DFT results

Formula, Symmetry, Case, Method, Remark, Result, experiment
NaHF2, R-3m, "-3.6% uniaxial strain along [0001], other dimensions held", DFT-PBEsol, without LO-TO splitting, top zone-centre optical mode 1935 cm⁻¹, "unstrained NaHF2 (R-3m): highest zone-centre phonon 1500 cm⁻¹ (A2u, HF2 asymmetric stretch, broad band, vibrational and neutron spectroscopy)"
MoSSe, P-6m2, +1.8% shear strain between [1-100] and [11-20], GW (G₀W₀@LDA), doubtful, theoretical Eg 1.02 eV, "MoSSe (P3m1): optical gap 1.78 eV (film, 1 layer, 0 K, photoluminescence of the neutral exciton)"
ordered HfS0.5Se0.5Te, P3m1, -, PBE+D3(BJ), -, volumetric mass density 7.723 g/cm3; mean nearest-neighbour (NN) spacing 2.703 Å; a 3.697 Å; cell parameter along the c axis 13.14 Å; avg. NN distance at the Hf site (6 neighbors) 2.754 Å, -
Ge2NiPt, Pmn2_1, -, revPBE, -, average DOS within approximately ±0.2 eV of the Fermi level 0.301 states/eV per atom, -
ordered MoS0.5Se1.5, P3m1, "+2% biaxial strain in the (0001) plane, other dimensions held", rSCAN, -, mh* (harmonic average over directions) 0.804 m0, -
ordered Cd3Sb1.5As0.5, R-3m, -, MACE-MPA-0 (machine-learned potential), -, softest optical mode frequency at q = 0 (negative if unstable) -47.66 cm⁻¹, -
AlNb6Pt, Pm-3, -, MACE-MPA-0 (machine-learned potential), -, GH 81.91 GPa; Hill Young's modulus EH 212.5 GPa; elastic stiffness constant C11 307.1 GPa; elastic stiffness constant C12 108.5 GPa; elastic stiffness constant C44 71.98 GPa, -
PtSiZr, F-43m, -, DFT-PBE, -, static dielectric constant κ 20.4, -
Ag3AlCu3Sn, Pm, -, MACE-MPA-0 (machine-learned potential), -, "GH 21.86 GPa; Hill Young's modulus EH 60.66 GPa; Poisson's ratio (Hill) 0.388; longitudinal wave speed cL in a polycrystal 3.730 km/s; speed of sound (shear waves, polycrystal) 1.599 km/s; elastic Debye temperature θD 213.4 K", -
Ge2MgO5Pb, P3m1, at 0.5 GPa, optB86b-vdW, doubtful: the gap is so narrow that the bands may be crossed or inverted, theoretical min. direct gap 0.149 eV, -
Mg2Sr Laves phase, -, on the lattice of BaMg2, DFT (LDA), -, average DOS within approximately ±0.4 eV of the Fermi level 0.755 states/eV per atom, -
PtSe6SnZr, -, "atomically thin sheet, on the lattice of HfZrSnSe6", DFT-PBEsol, -, EA 5.11 eV, -